Simulation summary

| compound | symmetry | case | functional | remark | result | experimental value |
|---|---|---|---|---|---|---|
| AlSbSe3 | C2/m | on the lattice of AlAsSe3 | PBEsol+D3 | - | theoretical energy band gap 0.67 eV | - |
| LaPtSiN | P4/nmm | - | GGA-PBEsol | - | atomic volume 16.4 A^3/atom | - |
| KAs<sub>4</sub>O<sub>6</sub>Cl | P6/mmm | - | HSE06 hybrid DFT | - | unit cell dimension a 5.260 angstrom; unit-cell parameter c 9.160 angstrom; crystal density 3.558 g/cm^3; mean NN distance 2.061 angstrom | a = 5.252, c = 8.88 Å (diffraction) |
| TiZn<sub>3</sub> | P6<sub>3</sub>/mmc | - | mBEEF | - | atomic volume 14.4 A^3/atom | TiZn3 (Pm-3m): volume = 15.20 Å³/atom (diffraction) |
| K2SeI4 | I4/mmm | +3.38% shear strain between [001] and [110] | GGA-PBEsol | - | lowest zone-centre optic mode frequency (negative when imaginary) 28.38 cm^-1; one-third of the trace of the high-frequency dielectric tensor 4.582; directionally averaged long-wavelength refractive index 2.141 | - |
| CuGaSn | F-43m | cell parameters taken from NiGaSn | DFT-LDA | - | N(E) within ~0.2 eV of E<sub>F</sub> 0.306 states/eV per atom; avg. Fermi velocity v<sub>F</sub> 11.59 10⁵ m/s | - |
| Zr<sub>4</sub>Fe<sub>4</sub>AlGa | C2/m | - | OFR2 | - | E<sub>form</sub> -0.31 eV/atom | - |
| GaTaO<sub>4</sub> | F-43m | - | WC | - | bulk modulus 91 GPa | - |
| LuVO<sub>4</sub> | Cmcm | - | GGA-PBEsol | without LO-TO splitting | highest optical phonon frequency at Γ 935 cm^-1 | LuVO4 (I41/amd): highest zone-centre phonon = 900 cm⁻¹ (single crystal, polarized micro-Raman spectroscopy) |
| ZrSnPtSe6 | Cm | - | r2SCAN meta-GGA | doubtful: it includes the strain energy of another functional's geometry | E<sub>form</sub> -0.79 eV/atom | - |
| Sr2Au | Pnnm | - | MACE-MPA-0 (machine-learned potential) | - | E<sub>form</sub> -0.56 eV/atom | - |
| Ag<sub>2</sub>TiSe<sub>3</sub> | Imm2 | - | MS-B86bl | - | atomic volume 26.2 A^3/atom | - |
| Ta<sub>2</sub>Nb<sub>4</sub>Mo<sub>5</sub>W | Cm | - | HSE06 hybrid DFT | - | E<sub>form</sub> -0.08 eV/atom | - |
| Hf<sub>2</sub>ZrGa<sub>3</sub>Al<sub>6</sub> | Fmmm | under 2 GPa pressure | GGA-PBEsol | without LO-TO splitting | highest optical phonon frequency at Γ 349 cm^-1 | - |
| SnSi4Ge3C2 | Imm2 | - | DFT-LDA | - | N(E) within ~0.4 eV of E<sub>F</sub> 0.139 states/eV per atom | - |
| NaLiSn2Br6 | R3 | on the lattice of NaLiSn2Cl6 | HISS+SOC | - | theoretical energy band gap 3.15 eV | - |